Calculated properties

Formula  Symmetry  Case  expt.  Functional  Remark  Result
Zr$_{4}$NiCu  I422, No. 97  -  -  WC  -  DOS near E$_{F}$ (about ±0.2 eV) 1.099 states/eV per atom
Ti$_{3}$Mn  Immm, No. 71  pressurized to 4.5 GPa  -  HSE  -  calculated bandgap 0.00 eV
In$_{3}$GaAs$_{3}$Sb  Pm, No. 6  -  -  SOGGA  without LO-TO splitting  highest Γ-point phonon frequency 227 cm-1
MgLaNi2P2  P-3m1  -0.5% biaxial strain in the (11-20) plane  -  HSE  -  mean atomic volume 15.7 A^3/atom
monoclinic Cu$_{2}$SiS$_{3}$  -  +1.2% axial strain in the [001] direction  -  PBE0  -  mean atomic volume 17.9 A^3/atom
GaAl2BP4  P3m1  -  -  SevenNet-0+D3(BJ) (machine-learned potential)  -  mean atomic volume 17.8 A^3/atom
dihafnium sulfide  P6$_{3}$/mmc, No. 194  +2.4% axial strain in the [11-20] direction  -  r²SCAN  -  calculated bandgap 0.00 eV
copper  -  +2% axial strain along [110] at fixed cross-section  -  HSE  -  DOS near E$_{F}$ (about ±0.2 eV) 0.227 states/eV per atom; ⟨v$_{F}$⟩ 14.46 10⁵ m/s
Li$_{3}$Lu$_{2}$ScS$_{6}$  P-31m, No. 162  -  -  Hartree-Fock  -  calculated direct gap E$_{g}$,dir 10.16 eV
Sc$_{3}$N$_{2}$  R-3m, No. 166  -  -  SevenNet-0 (machine-learned potential)  -  ΔH$_{f}$ -1.60 eV per atom
MgLu2O4  Imma  -  -  DD-RSH-CAM  -  calculated direct gap E$_{g}$,dir 6.831 eV
CsLiZnS$_{2}$  I-4m2, No. 119  -  -  WC  -  mean atomic volume 22.3 A^3/atom
NbIr$_{2}$  Cmcm, No. 63  -  -  vdW-DF-C09  doubtful: it includes the strain energy of another functional's geometry  ΔH$_{f}$ -0.48 eV per atom
Y4VP2Se  P2/m  -  -  HSE  -  calculated bandgap 0.00 eV
BaSn$_{2}$O$_{3}$  C2/c, No. 15  -  -  TPSS  doubtful: it includes the strain energy of another functional's geometry  ΔH$_{f}$ -1.92 eV per atom
La3RuZn2  P4/mmm  -  -  HSE  -  lowest zone-centre optic mode frequency (negative when imaginary) 49.00 cm-1
SrPd$_{2}$As$_{2}$  I4/mmm, No. 139  -  -  WC  doubtful: it includes the strain energy of another functional's geometry  ΔH$_{f}$ -0.78 eV per atom
CaMn$_{2}$P$_{2}$  P-3m1, No. 164  -  a = 4.101, c = 6.856 Å (trigonal CaAl2Si2-type, single crystal, 300 K, single-crystal XRD)  r²SCAN  -  lattice parameter a 3.885 Å; lattice parameter c 6.808 Å; crystal density 3.954 g/cm^3; mean NN distance 2.455 Å; shortest Mn–X distance (X in the first shell) 2.338 Å; longest center-to-vertex distance in the Mn coordination polyhedron 2.356 Å
Al4Se3O2  C2/m  -  -  r²SCAN  -  ΔH$_{f}$ -1.37 eV per atom
Hf$_{2}$ZrAu$_{3}$Ag$_{3}$Zn$_{3}$  Imm2, No. 44  -  -  r2SCAN+D3(BJ)-ATM  doubtful: it includes the strain energy of another functional's geometry  ΔH$_{f}$ -0.28 eV per atom
NbCoSi  F-43m, No. 216  -  -  r²SCAN  -  mean atomic volume 14.6 A^3/atom
InB$_{5}$P$_{4}$As$_{2}$  P3m1, No. 156  -  -  r²SCAN  -  crystal density 4.194 g/cm^3; mean NN distance 2.032 Å; lattice parameter a 3.210 Å; lattice parameter c 19.64 Å; mean distance d$_{avg}$ of the 4 nearest atoms from the B site 1.981 Å
Ti2Nb2C3N  Cmmm  -  -  PET-MAD-S 1.6 (machine-learned potential)  -  lowest zone-centre optic mode frequency (negative when imaginary) 147.2 cm-1
Ca6SnSe2S6  Fm-3m  -  -  HSE  -  calculated bandgap 2.14 eV